Simulation summary

Crystal, Symmetry, System, Theory, Remark, Result, measured
Hg₂SeTe, "R3m, rhombohedral", "uniaxial [0001] strain of +2%, laterally clamped", Stillinger-Weber (force field), -, "energy relative to the unstrained cell 2.768 meV/atom; uniaxial stress, positive in tension 1.423 GPa", -
PbGe₃O₈, "Cmmm, orthorhombic", keeping the PbSn₃O₈ lattice, MACE-MPA-0 (machine-learned potential), -, lowest optical phonon at the zone centre (negative if imaginary) -142.0 cm⁻¹, -
Ga₂Al₂GeO₈, "C2/m, monoclinic", [001] axis strained uniaxially by +2%, DFT-PBEsol, -, calculated band gap 2.93 eV, -
SnGeSi₂O₈, "I-4m2, tetragonal", -, SevenNet-l3i5 (machine-learned potential), -, volume 10.3 Å³ per atom, -
InGaSe₂Te, "R3m, rhombohedral", -, PBE+D3(BJ), -, density 6.347 g/cm³; mean distance to the nearest neighbour 2.726 Å; lattice constant a 3.974 Å; lattice constant c 26.98 Å; mean distance from the In site to its 6 nearest neighbours 2.799 Å, -
γ-TiAl, -, -, PW91, -, volume 16.2 Å³ per atom, -
Co2SnSi, Imm2, -3% biaxial strain in the (100) plane, DFT-PBE, -, volume 14.3 Å³ per atom, -
IrCoSi4, P4/mmm, -, DFT (r2SCAN), -, volume 13.8 Å³ per atom, -
Be₄SeS₃, "P-43m, cubic", -, DFT-PBEsol, without LO-TO splitting, top optical phonon 658 cm⁻¹, -
Rb₄Si₂GeCS₂, "Cm, monoclinic", -, PBEsol+D3(BJ), doubtful, hole mass (harmonic mean over directions) 1.678 m_e, -
tetragonal PbTiO3, P4mm, +0.8% uniaxial strain along [001], DFT-PBE, -, volume 14.1 Å³ per atom, "unstrained PbTiO3 (P4mm): volume = 12.68 Å³/atom (298 K, diffraction)"
4H-ZnS, P63mc, -, DFT-PBEsol, -, lowest optical phonon at the zone centre (negative if imaginary) 52.21 cm⁻¹; mean electronic relative permittivity 6.029; long-wavelength refractive index (mean over directions) 2.455; birefringence (extraordinary less ordinary index) 0.013, "ZnS (sphalerite, F-43m): electronic permittivity = 5.2; ZnS (wurtzite, P63mc): size of the birefringence = 0.004 (single crystal, at 1400 nm); ZnS (β, F-43m): refractive index = 2.36 (single crystal, at 600 nm)"
CdPbO₂, "P4/mmm, tetragonal", keeping the CdHgO₂ lattice, DFT-PBE, -, mean distance to the nearest neighbour 2.420 Å; mean distance from the Pb site to its 6 nearest neighbours 2.425 Å, -
AlB₃N₂P₂, "P-6m2, hexagonal", -, vdW-DF-cx, -, calculated band gap 0.68 eV, -
Re2MoS5Se, -, sheet, WC, doubtful, electron affinity 4.45 eV, -
Zn2InAl3O8, Cm, -, DFT-PBE, -, shortest distance from Al to its first shell of neighbours 1.827 Å; longest distance from Al to its first shell of neighbours 2.042 Å, -
GaBAsP, R3m, -0.75% uniaxial strain along [1-100], r2SCAN+rVV10, -, "energy relative to the unstrained cell 0.588 meV/atom; uniaxial stress, positive in tension -1.483 GPa", -
NaCl-type SrTe, -, ε_biax = +3% in the (001) plane, DFT-PBE, -, static permittivity 13.8, -
BaPtO₂, "R-3m, rhombohedral", -, DFT-PBE, -, density of states within about 0.2 eV of the Fermi level 1.925 states/eV per atom; mean Fermi velocity 1.217 10⁵ m/s, -
Cu2PF, P-4m2, -, SevenNet-0 (machine-learned potential), -, shear modulus (Hill average) 16.73 GPa; Young's modulus (Hill average) 47.40 GPa; elastic constant C11 115.3 GPa; elastic constant C12 50.48 GPa; elastic constant C13 98.69 GPa; elastic constant C33 252.5 GPa, -
V₂CN, "P-3m1, trigonal", "uniaxial [0001] strain of +2%, laterally clamped", CHGNet 0.3.0 (machine-learned potential), -, "energy relative to the unstrained cell 5.095 meV/atom; uniaxial stress, positive in tension 8.428 GPa", -
PbSi₂N₄, "I-42d, tetragonal", -, GFN1-xTB (tight binding), -, bulk modulus 135 GPa, -
FeCoPtNi, "Pmm2, orthorhombic", [010] axis strained uniaxially by -0.8%, DFT (r2SCAN), -, net moment 1.49 μB per atom, "unstrained Fe0.25Co0.25Ni0.25Pt0.25 (alloy, Fm-3m): saturation moment per atom = 1.464 μB (magnetization isotherm at 50 K)"
SrCaHf₂O₆, "P4/mmm, tetragonal", under 3 GPa, DFT-PBE, -, change in volume -1.731 %, -
In₂AsSb, "P-4m2, tetragonal", ε_biax = -0.75% in the (100) plane, DFT (r2SCAN), -, "energy relative to the unstrained cell 1.030 meV/atom; mean in-plane stress, positive in tension -0.711 GPa", -
HfVN₂, "P4/mmm, tetragonal", "spin-polarized, FM", DFT (LDA), doubtful: it includes the strain energy of another functional's geometry, energy of formation -1.65 eV per atom, -
InGaBi2, P3m1, -, PET-OMat-S (machine-learned potential), -, bulk modulus 32 GPa, -
W₂MoO₉, "Cmmm, orthorhombic", ε_biax = +2.4% in the (001) plane, DFT-PBE, -, "energy relative to the unstrained cell 22.17 meV/atom; mean in-plane stress, positive in tension 9.527 GPa", -
AgBiO₂, "C2/m, monoclinic", "uniaxial [001] strain of +2.4%, laterally clamped", DFT (LDA), -, "energy relative to the unstrained cell 3.624 meV/atom; uniaxial stress, positive in tension 2.714 GPa", -
PrBi2O4I, P4/mmm, at 8 GPa, DFT-PBEsol, -, lattice constant a 3.899 Å; lattice constant c 8.819 Å; density 9.285 g/cm³; mean distance to the nearest neighbour 2.393 Å; shortest distance from Bi to its first shell of neighbours 2.230 Å; longest distance from Bi to its first shell of neighbours 2.230 Å, "PrBi2O4I (P4/mmm) at ambient pressure: a = 3.969, c = 9.619 Å (diffraction)"
Al₂AsSb, "R3m, rhombohedral", -, DFT-PBE, -, energy of formation -0.29 eV per atom, -
δ-TiH2, Fm-3m, "-2.25% biaxial strain in the (110) plane, other dimensions held", PET-OMat-S (machine-learned potential), -, lowest optical phonon at the zone centre (negative if imaginary) 1134 cm⁻¹, -